compound & space group & system & method & remark & B$_{0}$ [GPa] & experimental value \\
\hline
Pb2AlNbO6 & P4/mmm & - & SevenNet-0 (machine-learned potential) & - & 169 & - \\
rhombohedral ordered Sn$_{0.5}$Ge$_{0.5}$S & R$\bar{3}$m & - & MACE-MPA-0 (machine-learned potential) & - & 65 & - \\
Ta₂MoCN₂ & Amm2, No. 38 & - & PET-MAD-S 1.6 (machine-learned potential) & - & 294 & - \\
MgZnSe2 & R-3m & - & PET-OMat-S+D3(BJ) (machine-learned potential) & doubtful: the cell is unstable against strain in DFT & 78 & - \\
monoclinic ordered Ga$_{0.75}$Al$_{0.25}$Sb$_{0.5}$As$_{0.5}$ & Cm & - & PET-MAD-S 1.6 (machine-learned potential) & - & 56 & - \\
anti-NiAs-type NbN & - & initial space group P63/mmc & DFT-r2SCAN & - & 334 & NbN (hexagonal epsilon-NbN, P63/mmc): bulk modulus = 373.3 GPa (ceramic, 300 K, ultrasonic interferometry) \\
hexagonal KSnPBr$_{2}$ & P$\bar{6}$m2 & - & PET-MAD-S 1.6 (machine-learned potential) & - & 29 & - \\
cubic Sn$_{4}$GeC$_{3}$ & P$\bar{4}$3m & - & PET-MAD-S 1.6 (machine-learned potential) & - & 100 & - \\
CuAu-I ordered InGaAs2 & P-4m2 & - & DFT (LDA) & - & 68 & - \\
L12 Pt3Fe & Pm-3m & - & PET-OMat-S (machine-learned potential) & not the ground state & 205 & - \\
cubic CdNiO$_{2}$ (cadmium nickel oxide) & Fd$\bar{3}$m & - & MACE-MPA-0 (machine-learned potential) & - & 174 & - \\
In2Al2O3S3 & R3 & - & MACE-MPA-0 (machine-learned potential) & - & 87 & - \\
Cu & Fm-3m & - & DFT-PBEsol & - & 166 & bulk modulus = 137 GPa (fcc) \\
tetragonal ordered PbSe$_{0.5}$Te$_{0.5}$ & P4/mmm & external pressure of 1.5 GPa & PET-OMat-S (machine-learned potential) & - & 49 & - \\
trigonal ZrSiC$_{2}$ & P3m1 & - & MACE-MPA-0 (machine-learned potential) & - & 146 & - \\
monoclinic ordered Ta$_{0.6}$Nb$_{0.4}$N & Cm & - & MACE-MPA-0 (machine-learned potential) & - & 410 & - \\
Na2CoFeF6 & C2/m & - & DFT-PBE & - & 57 & - \\
MgAg2In & Fm-3m & - & PET-OMat-S (machine-learned potential) & - & 69 & - \\
monoclinic LuScSi$_{2}$O$_{7}$ & C2 & - & SevenNet-l3i5 (machine-learned potential) & - & 153 & - \\
LiBiO3 & R-3 & - & DFT-PBEsol & - & 66 & - \\
ScInAl2N4 & P2/m & - & PET-OMat-S (machine-learned potential) & - & 198 & - \\
orthorhombic V-Cr-Ga compound V$_{3}$Cr$_{3}$Ga$_{2}$ & Pmm2 & - & PET-OMat-S (machine-learned potential) & - & 163 & - \\
rhombohedral ordered Hf$_{0.5}$Ti$_{0.5}$N & R3m & - & PET-MAD-S 1.6 (machine-learned potential) & - & 187 & - \\
cubic Ru-Co-Sn compound Ru$_{2}$CoSn & Fm$\bar{3}$m & - & DFT-PBEsol & - & 218 & - \\
InGaAl2O6 & Cm & - & DFT-PBEsol & - & 142 & - \\
zinc-blende LiBr & - & - & DFT-r2SCAN & - & 21 & LiBr (NaCl structure, Fm-3m): bulk modulus = 24.27 GPa (Murnaghan fit to 45 kbar, piston displacement compression) \\
monoclinic ordered Cd$_{0.75}$Zn$_{0.25}$Se & Pm & - & Stillinger-Weber (force field) & - & 57 & - \\
BaPbSn2O6 & P4/mmm & - & DFT-PBEsol & - & 156 & - \\
trigonal Sn$_{3}$STe$_{2}$ & P$\bar{3}$m1 & - & DFT-PBE & - & 44 & - \\
rock-salt PbTe & Fm$\bar{3}$m & - & PET-OMat-S (machine-learned potential) & - & 37 & bulk modulus = 41.3 GPa (cubic, from elastic constants) \\
rhombohedral ordered Mg$_{0.5}$Zn$_{0.5}$GeO$_{3}$ & R3 & - & rigid-ion Morse (force field) & - & 189 & - \\
cubic BaCd$_{3}$S$_{4}$ (barium cadmium sulfide) & Pm$\bar{3}$m & - & DFT-PBE & - & 54 & - \\